Q: What does HSE06 hybrid DFT give for monoclinic Tl2GeO3 (#4) (non-spin-polarized)?
A: The computed least direct gap is 2.75 eV and the density is 7.46 g/cm³.

Q: What does r²SCAN+rVV10 give for the (0 1 0) surface of orthorhombic Cs2AuF (#62)?
A: The surface energy is 0.25 J/m2.

Q: What does HSE06 hybrid DFT give for triclinic In8Ga8Al16O47Te (#1)?
A: The computed band gap is 2.97 eV.

Q: What does r²SCAN+rVV10 give for tetragonal ScHfAsP (#129)?
A: The density is 7.25 g/cm³, the energy above competing phases is 40 meV/atom, the cohesive energy is 5.87 eV/atom and the states at Fermi level is 0.26 per eV per atom.

Q: What does HSEsol give for orthorhombic MgZnO2 (#26)?
A: The computed least direct gap is 3.82 eV, the density is 4.36 g/cm³ and the energy above competing phases is 58 meV/atom.
Experimentally, MgZnO2 (alloy, P63mc) has a band gap of 4.5 eV (film).

Task: estimate the r2SCAN meta-GGA result for tetragonal La3Cr2N6 (#139).
Answer: net magnetic moment 0.00 μB/atom

Q: What does GGA-PBEsol give for V14N15 (P-6m2)?
A: The volume is 8.3 Å³/atom.

Q: What does r2SCAN meta-GGA give for monoclinic Mg5InGa6Al3Te20 (#5)?
A: The computed band gap is 1.84 eV.

Task: estimate the r²SCAN+rVV10 result for Li3NbSe4 (Pmn21).
Answer: density 3.58 g/cm³ and cohesive energy 3.93 eV/atom

Q: What does r2SCAN meta-GGA give for MnPd5Cd2 (C2/m)?
A: The density is 10.59 g/cm³, the energy above competing phases is 21 meV/atom, the cohesive energy is 3.64 eV/atom and the states at Fermi level is 0.32 per eV per atom.

Task: estimate the r2SCAN meta-GGA result for cubic strontium dioxide (#205).
Answer: formation energy -1.99 eV/atom
Experiment gives SrO2 (I4/mmm) a formation enthalpy of -153.6 kcal/mol, or -2.22 eV/atom (298 K).

Q: What does r2SCAN meta-GGA give for HfTi2ZnGa6Al2 (Pmmm)?
A: The net magnetic moment is 0.00 μB/atom.